With r2SCAN, we obtain for Sc8C3OS4 in R-3m a modulus of rigidity (G) of 98 GPa and an elastic modulus (E) of 237 GPa.
Calculations on MnCoAl2 in P4/mmm with r2SCAN yield a modulus of rigidity (G) of 100 GPa and an elastic modulus (E) of 235 GPa.
Calculations on pyrochlore samarium stannate with r2SCAN yield a modulus of rigidity (G) of 98 GPa and an elastic modulus (E) of 250 GPa.
Calculations on SbAs2S4 in P1 with r2SCAN+rVV10 yield a modulus of rigidity (G) of 8 GPa and an elastic modulus (E) of 20 GPa.
With r2SCAN, we obtain for CdGa4Sb4Se in R3m a modulus of rigidity (G) of 30 GPa and an elastic modulus (E) of 76 GPa.
Calculations on α-GaPO4 in P3121 with r2SCAN yield a modulus of rigidity (G) of 29 GPa and an elastic modulus (E) of 71 GPa.
With r2SCAN, we obtain for Na3Mn4Te6 in C2/m a modulus of rigidity (G) of 9 GPa and an elastic modulus (E) of 24 GPa.
In the lab, La2Zr2O7 (Fd-3m) shows a Young's modulus of 204.6 GPa (polycrystal, 98.75% dense, ultrasonic reflection). In the lab, La2Zr2O7 (pyrochlore, Fd-3m) shows a shear modulus of 94.2 GPa (ceramic, 298 K, fully dense value, ultrasonic pulse-echo). Calculations on lanthanum zirconium oxide in C2/m with r2SCAN yield a modulus of rigidity (G) of 22 GPa and an elastic modulus (E) of 62 GPa.
With r2SCAN, we obtain for Sr5Ta4O15 in P-3m1 a modulus of rigidity (G) of 63 GPa and an elastic modulus (E) of 164 GPa.
Calculations on Nb3Cr3N in Fd-3m with PBEsol yield a modulus of rigidity (G) of 111 GPa and an elastic modulus (E) of 291 GPa.
With r2SCAN, we obtain for Cu6ZnAl3 in P3m1 a modulus of rigidity (G) of 26 GPa and an elastic modulus (E) of 73 GPa.
Calculations on K4MnO4 in P-1 with r2SCAN yield a modulus of rigidity (G) of 15 GPa and an elastic modulus (E) of 41 GPa.